{"formula": "W3MoS8", "sg": "P-6m2", "case": "-1.5% biaxial strain in the (0001) plane", "xc": "DFT (LDA)", "volume [Å³ per atom]": 16}
{"formula": "ordered In0.4Ga0.6Sb", "sg": "C2", "xc": "DFT-PBE", "volume [Å³ per atom]": 32}
{"formula": "β-NaFeO2-type ZnGeN2", "xc": "PET-MAD-S 1.6 (machine-learned potential)", "volume [Å³ per atom]": 11, "experiment": "volume 11.40 Å³/atom (diffraction)"}
{"formula": "CdSe", "sg": "P6_3mc", "xc": "PBEsol+D3(BJ)", "volume [Å³ per atom]": 27}
{"formula": "PtCoFe", "sg": "P3m1", "xc": "MACE-MPA-0 (machine-learned potential)", "volume [Å³ per atom]": 13}
{"formula": "Pb2SiN4", "sg": "Pm", "xc": "PET-OMAD-S (machine-learned potential)", "volume [Å³ per atom]": 14}
{"formula": "TaRuRhCo", "sg": "Pmmm", "case": "-1.5% uniaxial strain along [010]", "xc": "PET-OMat-S (machine-learned potential)", "volume [Å³ per atom]": 14}
{"formula": "V6PN2", "sg": "P-31m", "case": "P-31m order with 33% unlike pairs", "xc": "PET-OMat-S (machine-learned potential)", "volume [Å³ per atom]": 12}